HISS predicts that Ba2Li6In [P-3m1] (-3% uniaxial strain along [0001]) has a computed energy band gap of 0.00 eV.

evGW0@PBEsol predicts that SnGeO4 [Cmmm] (under biaxial strain of -1.2% in the (100) plane) has a computed energy band gap of 3.41 eV.

PET-MAD-S 1.6 (machine-learned potential) predicts that ScInCS [P2/m] (+1% uniaxial strain along [001]) has a strain energy per atom of 0.902 meV atom⁻¹ and an axial stress under uniaxial loading (tensile positive) of 1.777 GPa.

r2SCAN meta-GGA gives TiCuNiGa [F-43m] an incompressibility of 168 GPa.

optPBE-vdW gives Lu9ZnGa2 [Cmmm] (remark: doubtful: it includes the strain energy of another functional's geometry) an E_f of -0.22 eV per atom.

OFR2 gives CaRh3Ge2 [P6/mmm] (remark: doubtful: the k-mesh, or the interpolation on it, may be too coarse) a mean density of states in a window of roughly ±0.2 eV centred on EF of 0.322 states/eV per atom.

EAM (force field) predicts that Ti2FeCu9 [P4/mmm] (remark: without LO-TO splitting) has a highest optical phonon frequency at Γ of 291 cm^-1.

WC gives Co2AgAl4 [R-3m] (magnetic ordering: ferromagnetic) a net spin moment of 0.16 μB/atom.

DFT (PBEsol) predicts that ScCo [Cmcm] has an E_f of -0.26 eV per atom.

DFT (PBEsol) gives ScZnGa [P-62m] a mean density of states in a window of roughly ±0.2 eV centred on EF of 0.629 states/eV per atom.

DFT-LDA predicts that CaHgGe [P4/nmm] has a mean density of states in a window of roughly ±0.2 eV centred on EF of 0.287 states/eV per atom and a ΔE (vs. P63/mmc phase) of 58.38 meV atom⁻¹.

r2SCAN meta-GGA predicts that Zr3Ni4 [I4/mmm] has a calculated density of 7.776 g/cm3, an average nearest-neighbor distance of 2.643 Å, an a-axis lattice constant of 3.280 Å, a c of 20.19 Å and a mean first-shell distance ⟨R⟩ for the Zr site of 2.939 Å.

HSE06 hybrid DFT predicts that LaIrAs [I4_1md] (under uniaxial strain of -4.5% in the [100] direction) has a computed energy band gap of 0.00 eV. Experimentally, unstrained LaIrAs (I41md) has a band gap of 0 eV (a metal, no gap).

WC predicts that AgCu3Al6 [P3m1] has a mean density of states in a window of roughly ±0.2 eV centred on EF of 0.265 states/eV per atom.

PET-OMAD-S (machine-learned potential) gives Mg2PbCl6 [P-31m] (under biaxial strain of +3% in the (0001) plane, other dimensions fixed) a strain energy per atom of 11.83 meV atom⁻¹ and a half-trace of the in-plane stress tensor (compression negative) of 2.382 GPa.

r²SCAN+rVV10 predicts that Sb4SeS2 [R-3m] has an a-axis lattice constant of 4.064 Å, a c of 39.62 Å, a calculated density of 5.541 g/cm3 and an average nearest-neighbor distance of 2.787 Å.

HSE06+D3(BJ) gives NbSn2Se2S4 [C2/m] (under biaxial strain of +0.75% in the (001) plane) a computed energy band gap of 0.00 eV.

HSE06 hybrid DFT predicts that Hf2ZrN [Cmmm] (remark: without LO-TO splitting) has a highest optical phonon frequency at Γ of 633 cm^-1.

HSE06 hybrid DFT gives MgCd3Se3Te [Pmm2] a mean density of states in a window of roughly ±0.2 eV centred on EF of 0.034 states/eV per atom.

DFT-LDA gives CdGe2Br6 [C2/m] (in the PbGe2Br6 lattice) a direction-averaged hole mass mh (harmonic mean) of 1.065 m₀.

rVV10 predicts that CClF3 [Cmc21] (at 3 GPa) has an electron effective mass of 1.64 m₀.

HSE06 hybrid DFT gives GaIn2N3 [Amm2] a computed Eg (direct) of 1.183 eV.

r2SCAN meta-GGA gives Sr3Au2Sn3Pb [P1] (P1 order with 50% unlike pairs) (remark: doubtful: this method may have relaxed the cell to another structure than the given one) a mean density of states in a window of roughly ±0.4 eV centred on EF of 0.413 states/eV per atom and a total energy with respect to the Cm configuration with 33% unlike-atom pairs of -5.950 meV atom⁻¹.

DFT (PBEsol) predicts that CuBr2 [Pa-3] has a mean atomic volume of 20.8 A^3/atom. Experiment gives CuBr2 (C2/m) a volume of 25.58 Å³/atom (293 K, diffraction).